DFT results

Formula, Space group, Case, Theory, Result, experiment
trigonal Zn₃Au₄Cu₅, "P321, No. 150", -, DFT (LDA), formation energy -0.04 eV/atom, -
rock-salt cesium chloride, "Fm3̄m, No. 225", -, vdW-DF-C09, volume 40.0 Å³/atom, volume = 43.24 Å³/atom (diffraction)
monoclinic potassium tetrachloroferrate(III), "P2₁/c, No. 14", "neutral Cl vacancy (V_Cl) (site 2 of 4), 24-atom host supercell", DFT (r2SCAN), mean outward shift of the defect site's first shell of neighbours 1.452 Å; largest shift of a host atom 1.464 Å, -
Ga2Al2Se3S3, Cm, -, PET-OMAD-S (machine-learned potential), formation energy -0.73 eV/atom, -